{"formula": "RbO3Cl", "sg": "R3m", "xc": "PBEsol", "bulk modulus [GPa]": 17}
{"formula": "B2 CuY", "xc": "MACE-MPA-0 (machine-learned potential)", "longitudinal speed of sound in a polycrystal [km/s]": 4.443, "transverse speed of sound in a polycrystal [km/s]": 2.413, "elastic Debye temperature [K]": 288.9, "experiment": "CuY (Pnma): Debye temperature 260 K (calorimetric, calorimetry 2-80 K)"}
{"formula": "tetragonal AgRu3", "sg": "P4/mmm, #123", "xc": "r²SCAN+SOC", "remark": "doubtful: it includes the strain energy of another functional's geometry", "energy of formation [eV per atom]": 0.4}
{"formula": "rock-salt BaS", "xc": "PET-OMat-S+D3(BJ) (machine-learned potential)", "remark": "without LO-TO splitting", "top optical phonon [cm⁻¹]": 147, "experiment": "highest zone-centre phonon 150 cm⁻¹ (infrared reflection TO mode)"}